DFT results

Compound; Space group; System; Theory; Remark; Result; experiment
zinc blende CdTe; -; based on the r²SCAN-rVV10 crystal structure; QSGW; -; calculated min. direct gap 2.11 eV; band gap 1.45 eV (cubic)
TeCl4; C2/c; -; r²SCAN-L; -; "a-axis lattice constant 17.109 Å; cell parameter along the b axis 10.595 Å; unit cell dimension c 15.326 Å; β angle 116.81 degrees"; -
orthorhombic SrBi2Nb2O9; Cmc21, orthorhombic; -; revTPSS; -; formation enthalpy -2.31 eV per atom; -
tetragonal Eu2ZnGe2OS6; P-421m, tetragonal; -; r2SCAN meta-GGA; -; E_coh 4.26 eV per atom; -
perovskite GdScO3; -; -; HSE06+D3; -; optical permittivity ε_opt 4.22; -
dolomite (CaMg(CO3)2); -; -; PBE+D3; -; optical permittivity ε_opt 2.78; -
hexagonal YSi2; P6/mmm, hexagonal; -; revPBE; -; volume 19.5 Å³/atom; volume 17.53 Å³/atom (diffraction)
cubic CoPt3; Pm-3m, cubic; -; r²SCAN+D3; -; B0 255 GPa; -
zircon-type NdVO4; -; -; HSEsol; -; formation enthalpy -3.17 eV per atom; -
Heusler Pd2ZrAl; -; -; revTPSS; -; volume 16.4 Å³/atom; -
orthorhombic LuFeO3; Pnma; -; revPBE+D3; in its own antiferromagnetic order; net spin moment 0.00 Bohr magnetons per atom; saturation moment per atom 0.0108 μB (orthoferrite, in a saturating field, weak ferromagnetic moment of canted antiferromagnet)
monoclinic SmPO4; P21/c, monoclinic; -; HSE06+D3; 4f levels left out; calculated band-gap energy 7.69 eV; -
CsPbI2Br; Pnma; -; vdW-DF3-opt2; -; "a-axis lattice constant 9.036 Å; cell parameter along the b axis 11.617 Å; unit cell dimension c 8.416 Å"; -
tetragonal MnGeP2; I-42d, tetragonal; -; rev-vdW-DF2; -; m_spin(Mn) 3.33 Bohr magnetons; -
zinc-blende BeS; F-43m; -; r²SCAN-L; -; volume 14.4 Å³/atom; -
orthorhombic Pd2Ga; Pnma, orthorhombic; -; AM05; -; formation enthalpy -0.68 eV per atom; formation enthalpy -193.2 kJ/mol (powder, direct synthesis calorimetry)